DFT results

Within HISS, In5Mg3Ni4 (P-43m) (at the lattice parameters of Pt4Mg3In5) is found to have a theoretical E_gap of 0.00 eV.
Within LDA+SOC, SnS2 (Fd-3m) (uniaxial [001] strain of -3.6%, laterally clamped) is found to have a theoretical minimum vertical band gap of 0.973 eV. Experiment gives unstrained SnS2 (CdI2 type (C6), P-3m1) a smallest direct gap of 2.88 eV (direct transition, optical absorption).
Sc4Ba3O9 (R3) (at the lattice parameters of Ba3Y4O9) was studied in GW (G₀W₀@r²SCAN), where its theoretical E_gap equals 5.04 eV.
Within DD-RSH-CAM, Sc3LuLa4O12 (P-1) is found to have a theoretical E_gap of 7.44 eV.
Within optB86b-vdW, Bi4Te3O4 (Amm2) is found to have a density of states within about 0.4 eV of the Fermi energy of 0.189 states/eV per atom.
Within HSE06, Ag3Sc2 (I4/mmm) (under an applied pressure of 7.5 GPa) is found to have a density of states within about 0.2 eV of the Fermi energy of 0.458 states/eV per atom.
Within r²SCAN, MgAu2ZnGa (P3m1) is found to have a minimum optical phonon frequency ω_min at the Γ point (imaginary modes negative) of 59.38 cm⁻¹.
BN (Fmm2) ((010) in-plane biaxial strain of +2%, no out-of-plane cell relaxation) was studied in DD-PBE0, where its theoretical minimum vertical band gap equals 6.386 eV. As measured, BN (hexagonal layered, P63/mmc) has a smallest direct gap of 6.36 eV (film, 300 K, photocurrent excitation spectroscopy).